At the DFT (PBE) level, ZnCd3S2Se2 in Pm shows a volume of 26 Å³/atom.
According to DFT (PBE), Ru2NbZrSi2 in Pm (uniaxial strain ε = -2% along [100]) has a volume of 15 Å³/atom.
Measurements on In2S3 (I41/amd) find a volume of 23.49 Å³/atom (293 K, diffraction). According to DFT-LDA, tetragonal In2S3 has a volume of 23 Å³/atom.
At the MACE-MPA-0 (machine-learned potential) level, IrRu in R-3m shows a volume of 14 Å³/atom.